Computed values

olivine-type lithium nickel phosphate by PBE0 (remark: the highest of several in any direction) -> LO phonon at Γ 1195 cm⁻¹
rhombohedral Sb2Te3 (space group R-3m) by PBE+D3 -> elastic constant C33 50.2 GPa, elastic constant C44 35.6 GPa, elastic constant C66 31.5 GPa
ilmenite nickel titanate (space group R3̄, rhombohedral) by PBEsol+U, on the crystal relaxed again in that (remark: the highest polar mode's) -> TO phonon at Γ 678 cm⁻¹
rhombohedral antimony by r2SCAN -> isotropic shear modulus 24.7 GPa, isotropic Young's modulus 59.7 GPa, elastic constant C11 97.1 GPa, elastic constant C12 25.6 GPa, elastic constant C13 19.3 GPa, elastic constant C33 31.9 GPa; vs measured: shear modulus = 20 GPa (trigonal), Young's modulus = 77.9 GPa (298 K), C11 = 99.4 GPa (295 K, quoted from Pace et al.), C12 = 30.9 GPa (single crystal, 298 K), C13 = 29.2 GPa (single crystal, 295 K), C33 = 42.7 GPa (single crystal, 293 K, ultrasonic)
HoNiSb (space group F-43m) by MS2 (remark: 4f levels left out) -> calculated band gap 0.36 eV; vs measured: band gap = 0.15 eV (thermal activation gap)
LiSrBO₃ (space group P2₁/c, monoclinic), structure from r2SCAN relaxation by G₀W₀@HSE06 -> calculated least direct gap 8.26 eV
lanthanum oxytelluride (space group I4/mmm, tetragonal) by LAK -> volume 23.4 Å³/atom; vs measured: volume = 22.13 Å³/atom (diffraction)
LaV₂Al₂₀ (space group Fd3̄m, cubic) by r²SCAN+rVV10 -> lattice constant a 14.468 Å; vs measured: a = 14.623 Å (293 K, diffraction)
1T-titanium diselenide (space group P3̄m1, trigonal) by r²SCAN-L -> formation energy -1.25 eV/atom
Mo (space group Im-3m) by revPBE -> volume 15.9 Å³/atom; vs measured: volume = 15.57 Å³/atom (diffraction)
Sn₄As₃ (space group R3̄m, rhombohedral) by HSE06 (remark: without LO-TO splitting) -> highest zone-center phonon frequency 175 cm-1; vs measured: Sn4As3 (R3m): highest zone-centre phonon = 178 cm⁻¹ (single crystal, polarized Raman)
LBO (LiB3O5) (space group Pna21) by PET-OMat (a learned potential that was trained on PBE), at its own relaxed structure and not DFT's -> volume 9.2 Å³/atom; vs measured: volume = 8.91 Å³/atom (273 K, diffraction)
BaV₆O₁₁ (space group P6₃/mmc, hexagonal) by PBE0 -> volume 10.9 Å³/atom
Ba₃GeS₅ (space group Pnma, orthorhombic) by optB88-vdW -> volume 27.7 Å³/atom; vs measured: volume = 27.49 Å³/atom (296 K, diffraction)
GaMo4S8 (space group F-43m) by PBEsol -> lattice constant a 9.668 Å; vs measured: a = 9.73 Å (single crystal, X-ray diffraction)
Cs₂Sb (space group Pnma, orthorhombic) by rev-vdW-DF2 -> volume 47.4 Å³/atom; vs measured: volume = 46.27 Å³/atom (diffraction)